| crystal | space group | case | measured | functional | remark | result |
|---|---|---|---|---|---|---|
| AlSn₃Cu₂ | Fmm2, no. 42 | - | - | PET-OMat-S (machine-learned potential) | - | S-wave velocity of the polycrystalline material 1.626 km/s; Debye characteristic temperature from elastic data 201.6 K |
| MgGa₂Se₄ | R-3m, no. 166 | fixed MgAl₂Se₄ cell | - | rVV10 | without LO-TO splitting | highest-frequency Γ mode without LO–TO splitting 300 cm^-1 |
| RbHCl₂ | I4/mcm, no. 140 | - | - | r2SCAN | - | one-third of the trace of the high-frequency dielectric tensor 2.405; direction-averaged n(0) 1.551; double refraction (n_e − n_o) -0.110 |
| Mg₄STe₃ | Cm, no. 8 | - | - | PBEsol | - | frequency of the lowest Γ-point optical mode (negative values denote imaginary frequencies) 39.34 cm^-1; one-third of the trace of the high-frequency dielectric tensor 5.396; direction-averaged n(0) 2.323 |
| Zr₂Ni₂Si | Immm, no. 71 | - | - | r2SCAN | - | density ρ 7.052 g/cm³; average nearest-neighbor distance 2.484 Å; unit-cell edge length a 3.846 Å; b-axis lattice constant 5.003 Å; c lattice constant 8.027 Å; average nearest-neighbor distance at the 15-coordinate Zr site 2.995 Å |
| Co₆Zn₃Si₂Ge | Cmmm, no. 65 | - | - | HSE06 | - | average DOS within approximately ±0.4 eV of the Fermi level 0.358 states/eV per atom |
| Cs₃Ag₂Cl | P4/mmm, no. 123 | - | - | SevenNet-l3i5 (machine-learned potential) | - | single-crystal elastic constant C44 2.45 GPa; Voigt-Reuss-Hill Poisson ratio ν_VRH 0.332; longitudinal sound velocity v_l (polycrystalline) 1.998 km/s; S-wave velocity of the polycrystalline material 1.001 km/s; Debye characteristic temperature from elastic data 95.36 K |
| ilmenite-type NaNbO₃ | - | - | volume = 12.83 Å³/atom (diffraction) | SOGGA11 | - | mean atomic volume 13.8 A^3/atom |
| Ti2Sn3S4Se6 | P3m1 | - | - | PBEsol0 | - | calculated lowest direct bandgap 0.983 eV |
| Al₂NP | R3m, no. 160 | at 5 gigapascals | - | LDA | - | mean atomic volume 14.1 A^3/atom |
| NbW₃O₈ | R3m, no. 160 | - | - | r2SCAN+D3(BJ) | - | mean atomic volume 11.6 A^3/atom |
| NaAg₂ScCl₆ | R-3, no. 148 | uniaxial strain ε = -2% along [1-100] | - | HSE06 | doubtful: the cell may not be fully relaxed | calculated E_g 4.61 eV |
| HfIrCoAl | F-43m, no. 216 | - | - | r2SCAN | without LO-TO splitting | highest-frequency Γ mode without LO–TO splitting 282 cm^-1 |
| LiCaTeI | R3m | - | - | PBEsol | without LO-TO splitting | highest-frequency Γ mode without LO–TO splitting 319 cm^-1 |
| InAl3P2As2 | Pmm2 | - | - | WC | - | calculated lowest direct bandgap 1.292 eV |
| CsSrBr₃ | Pnma, no. 62 | - | - | PBEsol | - | mean atomic volume 37.4 A^3/atom |
| CdPb₃S₂Se₂ | Pmm2, no. 25 | - | - | HSE06 | - | mean atomic volume 26.4 A^3/atom |
| RbPtO₆I | P312, no. 149 | under biaxial strain of +0.8% in the (11-20) plane | - | vdW-DF | - | E_strained − E_unstrained 0.571 meV/atom; direction-averaged in-plane stress σ_ip (positive for tension) 0.631 GPa |
| PdAuZn | I4mm, no. 107 | +2.25% equibiaxial strain in (001), other strain components zero | - | LDA | - | average DOS within approximately ±0.2 eV of the Fermi level 0.333 states/eV per atom; average v_F 8.119 10⁵ m/s; E_strained − E_unstrained 15.40 meV/atom; direction-averaged in-plane stress σ_ip (positive for tension) 7.330 GPa |
| Ga₄Se₃STe₂ | Cm, no. 8 | - | - | LDA | - | formation energy -0.52 eV atom⁻¹ |
| Sc3VO4Br4 | Fmm2 | - | - | DD-RSH-CAM | - | calculated E_g 4.89 eV |
| Ta3PtN | Pm-3m | - | - | BEEF-vdW | without LO-TO splitting | highest-frequency Γ mode without LO–TO splitting 636 cm^-1 |
| Ta₂NbAu | P4/mmm, no. 123 | - | - | r2SCAN | - | unit-cell edge length a 3.373 Å; c lattice constant 6.241 Å; density ρ 15.24 g/cm³; average nearest-neighbor distance 2.833 Å; mean nearest-neighbour (NN) distance of tantalum for a coordination number of 14 3.038 Å |
| CaZrPbO₅ | P-1, no. 2 | - | - | LDA | - | formation energy -2.64 eV atom⁻¹ |